We ran PET-OMat-S (machine-learned potential) on Hf3Zr2WSi6C12 (P31m, trigonal) and found that its bulk modulus B is 167 GPa.
We ran HSE06+D3(BJ) on TaMoS4 (Pmma) and found that its bulk modulus B is 70 GPa.
When CaGe2As2 (R-3m) is calculated with rVV10, the bulk modulus B is 44 GPa.
We ran MACE-MPA-0 (machine-learned potential) on reidite (zirconium silicate) (I4_1/a, tetragonal) and found that its bulk modulus B is 217 GPa. Measurements on ZrSiO4 (zircon, tetragonal, I41/amd) find a bulk modulus of 227 GPa (single crystal, high-pressure single-crystal XRD).
When Ca2ScAg3 (P4/mmm, tetragonal) is calculated with PET-OMAD-S (machine-learned potential), the bulk modulus B is 51 GPa.
When Zr6VGa2 (P-62m, hexagonal) is calculated with r2SCAN (remark: doubtful: it relaxed to a cell whose proportions differ from the given one's by over 8%), the bulk modulus B is 106 GPa.
When ScMnPb (P4/nmm) is calculated with r2SCAN, the bulk modulus B is 72 GPa.
We ran PBEsol on tantala (Ta2O5) (C2/m, monoclinic) and found that its bulk modulus B is 67 GPa.
When ScAg8Zn2 (C2/m) is calculated with PET-OMAD-S (machine-learned potential), the bulk modulus B is 108 GPa.
We ran PET-OMat-S (machine-learned potential) on CuAuB2S4 (P1) and found that its bulk modulus B is 54 GPa.
When Pt3Au2Cu4 (C2/m, monoclinic) is calculated with PBEsol, the bulk modulus B is 207 GPa.
When Rh4Co (C2/m, monoclinic) is calculated with PBEsol, the bulk modulus B is 278 GPa.
We ran MACE-MPA-0 (machine-learned potential) on Ni6Co5Al (Immm, orthorhombic) and found that its bulk modulus B is 199 GPa.
We ran PBEsol on Ti3Mo2Ni (P4/mmm) and found that its bulk modulus B is 180 GPa.
When Mg4La2PtCu (Amm2) is calculated with PET-OMat-S (machine-learned potential), the bulk modulus B is 53 GPa.
We ran PBEsol on AgInSiSe4 (I-4) and found that its bulk modulus B is 35 GPa.